Calculated properties

B2 cobalt aluminide / DFT-r2SCAN (remark: doubtful: the average over energy may be far from the value at the Fermi level itself, and can even change the other way) / density of states within about 0.2 eV of the Fermi level 0.407 states/eV per atom
tetragonal Co$_3$CuAl$_4$ (P4/mmm), uniaxially strained by +2.4% along [100], zero transverse strain / DFT-PBEsol / density of states within about 0.2 eV of the Fermi level 0.445 states/eV per atom / energy relative to the unstrained cell 5.679 meV/atom / uniaxial stress, positive in tension 6.076 GPa
trigonal Hf$_3$S$_5$Te (P3m1), (0001) plane strained biaxially by +3.6%, remaining dimensions unchanged / HSEsol / calculated smallest direct gap 0.718 eV
hexagonal HfAuGa (P$\bar{6}$2m) / DFT-HSE06 (remark: without LO-TO splitting) / highest zone-center phonon 178 cm-1
In3Ga2P5 (R-3m) / DFT-PBEsol / formation energy -0.03 eV/atom
rhombohedral Cr$_2$InC (R3m) / HISS / calculated band gap 0.00 eV
orthorhombic SrH$_2$F$_4$ (Fddd), at the lattice parameters of CaH$_2$F$_4$ / DFT-HSE06 / mean distance to the nearest neighbour 1.298 Å / mean distance from the Sr site to its 8 nearest neighbours 2.406 Å
tetragonal Ti$_2$TaNbCo$_{12}$ (P4/mmm), [100] axis strained uniaxially by +1.6% / SevenNet-0 (machine-learned potential) / volume 11.9 Å³/atom
cubic Ni$_3$In (Pm$\bar{3}$m), +3% shear deformation between [001] and [110] / DFT-PBEsol / density of states within about 0.2 eV of the Fermi level 1.038 states/eV per atom / mean Fermi velocity 2.299 10⁵ m/s / spin polarisation near the Fermi level -45.80 % / largest spin moment on one atom 0.247 μB / energy relative to the unstrained cell 3.760 meV/atom / shear stress 3.217 GPa
orthorhombic Cr$_2$TaMoC$_4$ (Pmm2), Pmm2 configuration, 22% heteroatomic pairs / DFT-PBEsol / volume 9.5 Å³/atom
monoclinic LiNbO$_3$ (LN) (C2/m) / DFT-PBEsol / calculated band gap 3.06 eV [experiment: LiNbO3 (R3c): optical gap 3.7 eV (single crystal)]
triclinic C$_6$H$_{17}$AsN$_2$O$_5$ (P$\bar{1}$) / ωB97X / calculated smallest direct gap 10.38 eV
TiTaNbMo6 (P312), +1.5% biaxial strain in the (0001) plane / SCAN / density of states within about 0.2 eV of the Fermi level 0.725 states/eV per atom
rhombohedral LaCu$_2$Ga (R$\bar{3}$m) / PET-OMat-S (machine-learned potential) / elastic Debye temperature 260.9 K
monoclinic Hf$_4$Pt$_3$Pd (Pm) / DFT (LDA) / density of states within about 0.2 eV of the Fermi level 0.460 states/eV per atom
kyanite (Al$_2$SiO$_5$), (001) biaxial strain, ε = -1% / DFT-r2SCAN / lattice constant a 5.512 Å / lattice constant b 7.051 Å / lattice constant c 7.886 Å / density 3.724 g/cm³ / mean distance to the nearest neighbour 1.716 Å [experiment: Al2SiO5 (P-1): a = 7.126, b = 7.852, c = 5.572 Å (single crystal, single-crystal X-ray diffraction, on the paper's own axes); unstrained Al2SiO5 (kyanite, P-1): density 3.6 g/cm³ (from specific gravity)]